* TiMoSi2 in Pmn21, (100) surface, 5.9 Å film: DFT (r2SCAN) work function 4.5 eV
* Ti1 W2 in Fmmm, (100) slab, 7.8 Å thick film: DFT (PBE) work function 3.9 eV
* Si4 Ta1 Zr1 in F222, (110) slab, 8.5 Å thick film: DFT (PBEsol) work function 4.2 eV
* bismuth telluride chloride in P6₃mc, 2D slab, 4 ML: hybrid DFT (HSE06) (remark: doubtful: the step to a band edge, which was taken from another method's bands, may not hold here) work function 3.9 eV; vs experimental value: BiTeCl (P63mc): work function = 4.5 eV ((001) face, 300 K, secondary photoelectron cutoff)
* tantalum(IV) selenide in C2/m, 2D slab, 1-layer: DFT (PBE) work function 4.9 eV; vs experimental value: TaSe2 (P63/mmc): work function = 5.5 eV (film, 4 layers, in-situ ultraviolet photoemission)
* NaCl-type yttrium monoarsenide, (001) slab, 8.7 Å thick film: DFT (PBE) (remark: doubtful) work function 3.7 eV
* Ag in Fm-3m, (111) surface, 12.0 Å film: DFT (PBE) work function 4.5 eV; vs experimental value: work function = 4.6 eV (single crystal, (111) face, UPS secondary electron cutoff)
* Na1 O4 Ti1 W1 in P3m1, 2D slab, 2 ML: DFT (LDA) (remark: doubtful) work function 6.9 eV